DFT results

We ran DFT (PBEsol) on GaInCu₂Te₄ (#121) (+1.5% biaxial (001) strain at constant perpendicular cell length) and found that its lowest optical phonon frequency at Γ (imaginary shown as negative) is 50.87 cm-1.
We ran LAK on ordered Sn₀.₅Ge₂.₅Pb (#35) (remark: doubtful: it includes the strain energy of another functional's geometry) and found that its heat of formation is 0.2 eV per atom.
We ran r2SCAN meta-GGA on MgCd2C3N6 (C2/m) and found that its vL (polycrystal) is 5.788 km/s, its shear sound speed (polycrystalline) is 2.575 km/s and its Debye temperature from elastic constants is 373.5 K.
When Ga₇NP₆ (#119) is calculated with HSE06 hybrid DFT, the heat of formation is -0.4 eV per atom.
When AlNiCoTi (#216) is calculated with r²SCAN+rVV10, the D(E) averaged from about 0.2 eV below to about 0.2 eV above EF is 0.257 states/eV per atom, the mean Fermi velocity ⟨vF⟩ is 3.931 10⁵ m/s, the degree of spin polarisation around EF is 72.21 % and the maximum site-projected spin moment is 1.391 μB.
We ran r2SCAN meta-GGA on BaSrCl4 (R-3m) and found that its average high-frequency dielectric constant is 2.776, its long-wavelength index of refraction (isotropic average) is 1.666 and its birefringence Δn (ne − no) is 0.001.
When beta-GaSe (P63/mmc) (-1% biaxial strain in the (10-10) plane) is calculated with r²SCAN+D3(BJ), the lowest optical phonon frequency at Γ (imaginary shown as negative) is 19.33 cm-1.
When IrWTa₂ (#225) is calculated with mBEEF, the heat of formation is -0.3 eV per atom.
When Ti2AuC (R-3m) is calculated with SOGGA, the D(E) averaged from about 0.2 eV below to about 0.2 eV above EF is 0.816 states/eV per atom and the mean Fermi velocity ⟨vF⟩ is 2.556 10⁵ m/s.
When CuAu-ordered copper indium selenide is calculated with r2SCAN meta-GGA, the Debye temperature from elastic constants is 230.0 K. Measurements on CuInSe2 (I-42d) find a Debye temperature of 228 K (calorimetric, adiabatic microcalorimetry from 2 K).
When NbTbSi (#129) is calculated with DFT (PBEsol) (remark: without LO-TO splitting), the maximum zone-center phonon frequency (no LO-TO splitting) is 318 cm-1.
We ran r²SCAN+SOC on Ca₂Sb (#129) (constrained to the Y₂Sb lattice) and found that its D(E) averaged from about 0.2 eV below to about 0.2 eV above EF is 1.001 states/eV per atom.
When CuPtPd₂ (#123) is calculated with SevenNet-0 (machine-learned potential) (remark: without LO-TO splitting), the maximum zone-center phonon frequency (no LO-TO splitting) is 183 cm-1.
We ran HSEsol+SOC on VMo₂TaSi₄ (#25) and found that its calculated energy band gap is 0.0 eV.
We ran r2SCAN meta-GGA on GaHf₂N (#160) (at a pressure of 10 GPa) and found that its D(E) averaged from about 0.2 eV below to about 0.2 eV above EF is 0.313 states/eV per atom, its mean Fermi velocity ⟨vF⟩ is 5.637 10⁵ m/s, its free-carrier plasma energy averaged over all directions is 4.484 eV, its Drude plasma frequency for light polarized in the basal plane is 4.925 eV, its c-axis Drude plasma frequency is 3.436 eV and its bulk resistivity × MFP, directional mean is 15.45 10⁻¹⁶ Ω m².
When VTa₂NbC₂ (#6) is calculated with DFT (PBEsol), the lowest optical phonon frequency at Γ (imaginary shown as negative) is 134.1 cm-1, the electron-phonon coupling constant λ is 0.256 and the electron mean free path at 300 K is 10.23 nm.
When Ga3AlNSbAs2 (Pm) is calculated with SOGGA11, the atomic volume is 20 A^3/atom.
We ran DFT (PBEsol) on Zn₂Mg₂S₃Te (#160) (biaxially strained by +0.75% in the (0001) plane) and found that its strain energy is 0.850 meV per atom and its ⟨σ∥⟩ (tension positive) is 0.781 GPa.
When ordered GaP₀.₄Sb₀.₆ (#44) is calculated with r2SCAN meta-GGA, the lowest optical phonon frequency at Γ (imaginary shown as negative) is 55.02 cm-1, the average lattice thermal conductivity at 300 K is 19.91 W/m-K and the average lattice thermal conductivity of the isotopically pure crystal at 300 K is 20.50 W/m-K.
We ran DFT (PBEsol) on PbCaSe₂ (#123) and found that its calculated lowest direct band-gap energy E_dir is 0.529 eV.
We ran r2SCAN meta-GGA on WSc₆O₁₂ (#148) (under +3.6% shear between [11̄00] and [0001]) and found that its strain energy is 4.594 meV per atom and its τ is 3.611 GPa.
We ran evGW0@r²SCAN on Cd2ZnO3 (Cc) and found that its calculated lowest direct band-gap energy E_dir is 0.624 eV.
We ran r²SCAN+D4 on LiHSe (lithium hydroselenide) (#40) (remark: without LO-TO splitting) and found that its maximum zone-center phonon frequency (no LO-TO splitting) is 2379 cm-1.
When SrMoO₄ (strontium molybdate(VI)) (#63) is calculated with HSE06 hybrid DFT (remark: doubtful: it includes the strain energy of another functional's geometry), the heat of formation is -2.5 eV per atom. When SrMoO4 (I41/a) is measured, the formation enthalpy is -1549 kJ/mol (298 K, Kubaschewski's thermochemical tables).